formula; space group; experimental value; theory; volume by the RPA [Å³ per atom]
MgLiH3; #161; -; the RPA on the volume (on r²SCAN's orbitals); 9.23
CuPd3H2; #65; -; the RPA on the volume (on r²SCAN's orbitals); 10.33
beta-CsBiS2; P21/c; -; the RPA on the volume (on r²SCAN's orbitals); 33.09
Na2O2; #189; volume = 12.40 Å³/atom (diffraction); the RPA on the volume (on PBEsol's orbitals); 12.34